PBEsol+D3 gives KNa2TlBr2Cl2 [P2/m] a mean atomic volume of 27.9 Å3/atom.

GGA-PBEsol gives indium hafnium fluoride (InHfF5) [Imm2] a mean atomic volume of 21.2 Å3/atom.

HSE06 hybrid DFT gives intermetallic Sc3NiCu2 [Cmmm] a mean atomic volume of 16.8 Å3/atom.

GGA-PBEsol gives calcium lanthanum gold arsenide (CaLaAu2As2) [P-3m1] a mean atomic volume of 22.5 Å3/atom.

DFT-LDA predicts that lead aluminum tantalum oxide (Pb2AlTaO6) [Fm-3m] has a mean atomic volume of 11.7 Å3/atom.

DFT-LDA predicts that Ga3AlAs2Sb2 [P3m1] (-3% biaxial strain in the (11-20) plane) has a mean atomic volume of 24.0 Å3/atom.

r2SCAN meta-GGA predicts that GaAlAsSb [Pmm2] (-2.4% biaxial strain in the (001) plane) has a mean atomic volume of 25.2 Å3/atom.

optB86b-vdW gives α-MoB2 [P6/mmm] a mean atomic volume of 8.8 Å3/atom. As measured, it has a volume of 8.14 Å³/atom (diffraction).

r2SCAN meta-GGA gives strontium zinc silicide (SrZnSi) [P6_3/mmc] a mean atomic volume of 23.8 Å3/atom.

GGA-PBEsol gives intermetallic Sr2CuSn3 [Cm] a mean atomic volume of 26.7 Å3/atom.

HSE06 hybrid DFT predicts that BaLaS2F [P4/nmm] (+0.5% biaxial strain in the (100) plane) has a mean atomic volume of 26.3 Å3/atom.

PET-MAD-S 1.6 (machine-learned potential) gives intermetallic TiNbZn2 [P4/mmm] (+1% uniaxial strain along [100]) a mean atomic volume of 15.5 Å3/atom.

BLYP predicts that BaSr3Ag4Sb4 [C2/m] has a mean atomic volume of 32.1 Å3/atom.

CHGNet 0.3.0 (machine-learned potential) gives Ba2GeO4 [I4/mmm] a mean atomic volume of 15.5 Å3/atom.

r2SCAN meta-GGA predicts that Co4Ni6CuAg [I4/mmm] has a mean atomic volume of 11.2 Å3/atom.

GGA-PBEsol predicts that strontium copper silver arsenide (Sr3CuAg2As3) [R32] has a mean atomic volume of 23.6 Å3/atom.

r2SCAN meta-GGA gives Ga5P2AsSb2 [I-4m2] a mean atomic volume of 24.0 Å3/atom.

MACE-MPA-0 (machine-learned potential) gives LiOH [Ama2] a mean atomic volume of 8.3 Å3/atom. Experiment gives LiOH (P4/nmm) a volume of 9.08 Å³/atom (diffraction).

r2SCAN meta-GGA gives MoIr [P4/mmm] a mean atomic volume of 14.7 Å3/atom. Experiment gives MoIr (Pmma) a volume of 14.64 Å³/atom (diffraction).

GGA-PBEsol predicts that Al4Sb3P [P-43m] has a mean atomic volume of 26.7 Å3/atom.

r2SCAN meta-GGA predicts that InGa2PSb2 [I-4m2] has a mean atomic volume of 27.7 Å3/atom.

HSE06 hybrid DFT gives NiB [P63/mmc] a mean atomic volume of 8.4 Å3/atom. In experiments on NiB (Cmcm), the volume is 8.02 Å³/atom (diffraction).

HISS predicts that MgZn3S2Te2 [Amm2] has a mean atomic volume of 24.7 Å3/atom.

PET-OMAD-S (machine-learned potential) gives magnesium zinc sulfide (Mg3ZnS4) [R-3m] a mean atomic volume of 17.0 Å3/atom.